Computed values

Crystal & Space group & System & observed & Functional & Remark & Mean atomic volume [Å³ per atom] \\
\hline
TiMgN$_{2}$ & I4$_{1}$/amd & - & - & PET-MAD-S 1.6 (machine-learned potential) & - & 9.8 \\
RhNiAl$_{3}$ & P3m1 & - & - & rSCAN & - & 14.4 \\
Sc$_{2}$PSe & Pmmn & +0.75% biaxial strain in the (001) plane & - & PET-OMat-S (machine-learned potential) & - & 19.9 \\
TiTa & P4/nmm & +1.5% biaxial strain in the (100) plane & - & PBEsol & - & 17.3 \\
SnCo$_{4}$ & R$\bar{3}$m & - & - & PBEsol & - & 12.9 \\
bcc Ag & - & +1.2% uniaxial strain along [001] & unstrained Ag (Fm-3m): volume 16.87 Å³/atom (diffraction) & EAM (force field) & - & 17.2 \\
RuLaBa$_{2}$O$_{6}$ & P$\bar{1}$ & - & volume 15.59 Å³/atom (diffraction) & PBEsol & - & 15.4 \\
B2 NiMn & Pm-3m & +1% biaxial strain in the (001) plane & unstrained NiMn (Pm-3m): volume 13.23 Å³/atom (diffraction) & PBEsol & - & 11.8 \\
Ag$_{3}$Mo$_{4}$ & Fmmm & - & - & HSE06 & - & 16.1 \\
ZnP$_{2}$ & R3m & -0.5% biaxial strain in the (11-20) plane & unstrained ZnP2 (P41212): volume 19.99 Å³/atom (diffraction) & PET-OMAD-S (machine-learned potential) & - & 15.6 \\
AlCdF$_{5}$ & Immm & - & - & TM & - & 13.1 \\
FeZnRbCsH$_{6}$ & P3m1 & - & - & PBEsol & - & 14.4 \\
Al$_{5}$CoTi$_{2}$ & P4/mmm & - & - & LDA & doubtful & 14.1 \\
NbAlCN & P4/mmm & - & - & PET-OMat-S (machine-learned potential) & - & 10.4 \\
C$_{4}$H$_{12}$F$_{4}$O$_{2}$Se$_{2}$Sn$_{2}$ & P$\bar{1}$ & +2.4% uniaxial strain along [100] & - & HSE06+D3 & - & 12.4 \\
ScNi2 & Fd-3m & at 2.5 GPa & ScNi2 (Fd-3m) at ambient pressure: volume 13.84 Å³/atom (diffraction) & LDA & - & 12.5 \\
C$_{20}$H$_{8}$I$_{2}$Mn$_{2}$O$_{8}$S$_{2}$ & P$\bar{1}$ & - & - & r2SCAN+rVV10 & - & 13.5 \\
AgCo & R$\bar{3}$m & - & - & r2SCAN & - & 14.4 \\
In4GaAlAs6 & Cm & +1.6% biaxial strain in the (001) plane & - & PBEsol & - & 26.9 \\
ZrHf$_{3}$Sb$_{4}$O$_{2}$ & Amm2 & - & - & r2SCAN & - & 33.1 \\
LaIrSbO6 & P-31c & - & - & PBEsol & - & 13.9 \\
Pb$_{3}$MgTeS$_{2}$Se & P1 & at 1.5 GPa & - & PBEsol & - & 25.6 \\
Co$_{3}$Mn$_{2}$Si & Cmmm & +1.5% biaxial strain in the (001) plane & - & SevenNet-0 (machine-learned potential) & - & 11.5 \\
Ni$_{4}$AuFe$_{2}$ & Imm2 & - & - & PBEsol & - & 11.7 \\
Sn$_{4}$Ag$_{2}$Pt & C2/m & - & - & PET-OMat-S (machine-learned potential) & - & 23.2 \\
C$_{13}$H$_{11}$Br$_{2}$N$_{2}$Sb & Cm & +1.6% biaxial strain in the (001) plane & unstrained C13H11Br2N2Sb (Cm): volume 12.23 Å³/atom (120 K, diffraction) & HSE06 & - & 15.1 \\
V2PdLi & P4/mmm & - & - & HSEsol & - & 12.6 \\
Ag2HfS2Se & C2/m & -2% uniaxial strain along [010] & - & r2SCAN & - & 22.6 \\
Cd$_{4}$Mg$_{2}$Se$_{2}$S$_{3}$Te & Cm & - & - & HSE06 & - & 27.3 \\
Ga$_{3}$In$_{5}$P$_{8}$ & C2/m & - & - & r2SCAN+SOC & - & 19.2 \\
wurtzite InAs & - & +1.6% biaxial strain in the (10-10) plane & unstrained InAs (F-43m): volume 27.79 Å³/atom (diffraction) & GFN1-xTB (tight binding) & - & 28.5 \\
Cs2InCl5 & P4/mmm & - & - & r2SCAN & - & 36.1 \\